rev-vdW-DF2 predicts that trigonal Zr2MgBr6 [P-3m1] has a mass per unit volume of 5.02 g/cc and a decomposition energy (negative if stable) of 25 meV per atom.
r2SCAN+U+rVV10 gives NaMnO2 [Pmmn] a mass per unit volume of 4.29 g/cc and a decomposition energy (negative if stable) of -70 meV per atom. In the lab, it shows a density of 4.2 g/cm³ (β).
PBE gives trigonal GaScN2 [P3m1] a magnetization M of 0.00 μB/atom.
PBE gives tetragonal Fe2MgGe2 [I4/mmm] a magnetization M of 0.70 μB/atom.
the Hubbard-I limit (on PBEsol, with multiplets scaled to measurement) gives tetragonal EuLi2SiO4 [I-42m] a valence state of the f-block ion (Hubbard-I limit) of 2.
r2SCAN+U predicts that monoclinic CoCuAgF6 [Pc] has a ΔE_f of -1.82 eV per atom.
r2SCAN+U+rVV10 gives monoclinic MoVTlBr6 [Cm] a maximum atomic magnetic moment μ_max of 2.51 Bohr magnetons, a magnetic polarization J of 0.00 T and an energy gain of the FM state over the most stable alternative spin configuration of -99 meV per magnetic atom.
r2SCAN+rVV10 predicts that rhombohedral Ba3Na2C6S4 [R-3m] has an atomic volume of 20.6 A^3/atom.
HSE06 gives Ba2MgF6 [I4/mmm] an atomic volume of 15.1 A^3/atom.
r2SCANh gives tetragonal SrLi2SiS4 [I-42m] a calculated lowest direct bandgap of 3.81 eV, a mass per unit volume of 2.62 g/cc and a decomposition energy (negative if stable) of -26 meV per atom. Experimentally, it has a band gap of 3.94 eV (tetragonal) and a density of 2.661 g/cm³ (tetragonal, X-ray density).
AFQMC on cohesion (with the RPA's size correction) predicts that orthorhombic Si2CN4 [Aea2] has an AFQMC cohesive energy of 5.93 eV per atom and a correlation fraction of the cohesive energy (E_coh^corr/E_coh) of 37 %.
PBE gives orthorhombic NbTaB2 [Pmmn] an atomic volume of 11.4 A^3/atom.